1. Sn5Si3 in P-43m: DFT-PBEsol G_VRH 31.45 GPa, polycrystalline Young's modulus (Hill) 79.32 GPa, elastic stiffness coefficient c11 86.17 GPa, elastic stiffness coefficient c12 39.88 GPa, elastic stiffness coefficient c44 38.62 GPa, Hill-averaged Poisson ratio 0.261
2. tetragonal LiInO2 in I41/amd, tetragonal, -3.6% equibiaxial strain in (001): HSE06@PBE computed energy band gap 3.20 eV; vs measured: unstrained LiInO2 (tetragonal, I41/amd): band gap = 4.0 eV (powder, UV-vis diffuse reflectance)
3. cinnabar-type HgTe: DFT-PBEsol atomic volume 29.8 Å3/atom; vs measured: HgTe (F-43m): volume = 33.70 Å³/atom (diffraction)
4. monoclinic Ga5AlP6 in Pm, monoclinic: DFT-PBE density ρ 3.726 g/cm³, mean nearest-neighbour (NN) spacing 2.382 Å, a 6.740 Å, lattice constant b 3.894 Å, c-axis length 9.534 Å, conventional-cell β 90.02 °